Computed values

Q: What does rev-vdW-DF2 give for substitutional P on the Se site (next to 2 Mo and 1 W) in ordered W0.5Mo0.5Se2 in Pmma (1/16 substitution)?
A: The theoretical largest spacing between adjacent energy levels near the Fermi level is 0.420 eV and the theoretical gap between the highest occupied and lowest unoccupied levels is 0.000 eV.
In experiments on W0.5Mo0.5Se2 (monolayer, P63/mmc), the optical gap is 1.57 eV (monolayer, 300 K, photoluminescence).

Q: What does DFT-PBE give for a two-dimensional structure of Zr2HfSe6 in R-3 (layer count 3)?
A: The average electron effective mass is 0.38 mₑ.

Q: What does DFT-PBEsol give for Ba2SrCl6 in P-62m?
A: The stiffness matrix element C33 is 57.60 GPa, the stiffness matrix element C44 is 20.10 GPa, the max. Γ phonon freq. (computed cell) is 227.9 cm⁻¹, the mixing energy relative to BaCl2 and SrCl2 in the P-62m structure is -5.898 meV per atom, the Poisson's ratio (Hill) is 0.307 and the polycrystalline longitudinal sound velocity is 4.024 km/s.

Q: What does PBEsol+D3(BJ) give for a two-dimensional structure of CuI in P3m1 (1 ML)?
A: The hole conductivity effective mass (directional harmonic mean) is 0.513 mₑ.

Task: estimate the DFT-PBE result for the (111) face of strontiofluorite (SrF2) (6.8 Å thick film).
Answer: theoretical VBM–CBM gap 6.21 eV

Q: What does PBE+D4 give for the (11-20) surface of LuAlO3 in R3c (7.9 Å film)?
A: The ionization energy is 6.11 eV.

Q: What does HSE06@PBE give for Bi2Mg2Ca(0001) in P-3m1 (15.2 Å thick film)?
A: The ionization energy is 4.03 eV.

Q: What does DFT-PBE give for IrAl3 in Pm-3m?
A: The average DOS within approximately ±0.2 eV of the Fermi level is 0.267 states/eV per atom and the mean Fermi speed is 9.304 10⁵ m/s.